Simulation summary

Compound  Space group  Case  Functional  Remark  Ionization potential [eV]  observed
(0001) 4H-germanium surface  P63/mmc, hexagonal  H-terminated 19.7 Å slab  PBEsol  -  4.23  -
lead tin iodide (PbSnI6)  R3, rhombohedral  freestanding sheet, number of layers: 2  PBE+D3  -  6.06  -
(1 1 0) cubic aluminum antimonide surface  -  19.5 Å thick layer  r²SCAN  -  5.06  ionisation energy 5.22 eV (single crystal, (110) face, 2e+17 carriers per cm³, 300 K, p-type, photoemission threshold)
MoSTe  -  freestanding sheet  WC  doubtful  5.45  -
(3 1 1) antifluorite lithium telluride surface  Fm-3m, cubic  11.8 Å thick layer  PBEsol  -  4.58  -
tungsten molybdenum sulfide (WMoS4)  Pmma, orthorhombic  freestanding sheet, number of layers: 4  PBE0@PBE  -  5.76  -
HfSn3O8  Cmmm  (010) surface, 6.9 Å film  r²SCAN  -  8.00  -
SnGeSSe  Pm, monoclinic  freestanding sheet, number of layers: 2  PBE  doubtful  4.82  -
HfZrS3Se  Pm  sheet, 1 layer  rev-vdW-DF2  doubtful  6.33  -
lead cadmium iodide (PbCdI4)  P2/m, monoclinic  freestanding sheet, number of layers: 2  MS2  -  6.28  -
Janus SnSSe  P3m1  sheet, 2 layers  r²SCAN+rVV10  doubtful  6.68  -
zinc-blende InSb  F-43m  (110) surface, 4.6 Å film  RPBE  -  4.50  ionisation energy 4.77 eV (single crystal, (110) face, photoelectric threshold)
lithium silver chloride (LiAgCl2)  P4/mmm, tetragonal  (1 1 0) facet, 10.7 Å thick layer  MS2  -  5.10  -
C (carbon)  -  P_C in a sheet, 1 of 32 replaced  r²SCAN  -  4.62  -
silver indium chloride (AgInCl4)  C2/m, monoclinic  freestanding sheet, number of layers: 2  PBE+D3(BJ)  -  6.60  -
Ga3P2As  P3m1  (11-20) surface, 5.9 Å film  PBEsol  -  5.33  -
Ga2AlPAs2  Cm  (010) surface, 4.0 Å film  SCAN  -  5.70  -
lithium silver aluminum nitride (Li2AgAlN2)  Pmn21, orthorhombic  (1 0 0) facet, 8.0 Å thick layer  PBE  doubtful: the cells may differ in a second way, such as a distortion that only some of them made, so their differences needn't come from the stated change  3.51  -
(0 1 0) GaInAsP surface  Pmc21, orthorhombic  14.3 Å thick layer  PBE  -  4.82  -
HfTiO4 (hafnium titanate)  P2/c, monoclinic  (0 0 1) facet, 7.6 Å thick layer  WC  -  5.90  -
Zr2Hf2S5Se3  -  freestanding sheet  PBEsol  -  5.84  -
(0 1 0) Hg4S2SeTe surface  Cm, monoclinic  10.8 Å thick layer  PBEsol  -  5.25  -
GaBSb2  R3m  (11-20) surface, 4.0 Å film  PBEsol  -  5.06  -
galena (lead(II) sulfide)  Fm-3m, cubic  (0 0 1) facet, 11.8 Å thick layer  LDA  -  4.67  PbS (Fm-3m): ionisation energy 5 eV (photoemission threshold)
(11-20) Pb2SSe surface  P3m1, trigonal  7.6 Å thick layer  PBEsol  -  4.64  -
hafnium titanium sulfide (HfTiS4)  C2/c, monoclinic  freestanding sheet, number of layers: 2  r²SCAN  -  6.40  -
(11-20) Pb2SeTe surface  R-3m, rhombohedral  9.0 Å thick layer  LDA  -  4.88  -
Cs2O  R-3m  (11-20) surface, 10.7 Å film  LDA  -  2.43  -
ZrSe2 (zirconium diselenide)  Pca21, orthorhombic  (1 0 0) facet, 10.0 Å thick layer  PBE  -  4.07  ZrSe2 (P-3m1): ionisation energy 6.12 eV (single crystal, (001) face, photoemission)
WSeS (tungsten sulfoselenide)  C2/m, monoclinic  freestanding sheet, number of layers: 2  PBE+D3(BJ)  -  5.04  -
BiSbTe3  R3m, rhombohedral  freestanding sheet, number of layers: 3  PBE+D3(BJ)  doubtful  4.80  -
tungsten molybdenum telluride (WMoTe4)  Pmmn, orthorhombic  freestanding sheet, number of layers: 2  HSE06  -  5.04  -